Computed values

Crystal; Symmetry; Case; lab value; Method; Result
Ta₄Ir; I4/m; -; -; vdW-DF2; electronic DOS in a window of about ±0.2 eV centered on the Fermi energy 0.640 states/eV per atom
Sr₂Pd₄As₃; I4̄m2; +1% equibiaxial strain in (001); -; DFT-r2SCAN; "electronic DOS in a window of about ±0.2 eV centered on the Fermi energy 0.369 states/eV per atom; E_strained − E_unstrained 1.494 meV per atom; average in-plane stress (tensile positive) 1.361 GPa"
SnGa₂GeP₄; Fmm2; using the SnIn₂GeP₄ cell parameters; -; rMS-RPBEl; electronic DOS in a window of about ±0.2 eV centered on the Fermi energy 0.278 states/eV per atom
D019 Fe₃Ge; P6₃/mmc; -3.6% equibiaxial strain in (0001); unstrained Fe3Ge (hexagonal kagome, Mn3Sn type, P63/mmc): ordered moment 2 μB (for Fe); BEEF-vdW; "electronic DOS in a window of about ±0.2 eV centered on the Fermi energy 0.621 states/eV per atom; near-EF spin polarization -34.18 %; largest atomic spin magnetic moment 2.162 μB; E_strained − E_unstrained 39.66 meV per atom; average in-plane stress (tensile positive) -16.10 GPa"
Pd₇Cu; Fm3̄m; -; -; WC; electronic DOS in a window of about ±0.2 eV centered on the Fermi energy 1.624 states/eV per atom
Sn4HgSeTe4; I4mm; +3% shear strain between [110] and [001]; -; DFT-PBEsol; "electronic DOS in a window of about ±0.2 eV centered on the Fermi energy 0.292 states/eV per atom; E_strained − E_unstrained -0.294 meV per atom; shear component of the stress tensor 0.128 GPa"
InAl3PBi3; Pmm2; on the lattice of InGa3PBi3; -; DFT-HSE06; electronic DOS in a window of about ±0.2 eV centered on the Fermi energy 0.013 states/eV per atom
BaIrSiO₆; P312; -; -; optB88-vdW; "electronic DOS in a window of about ±0.2 eV centered on the Fermi energy 0.670 states/eV per atom; near-EF spin polarization 28.32 %; largest atomic spin magnetic moment 0.559 μB"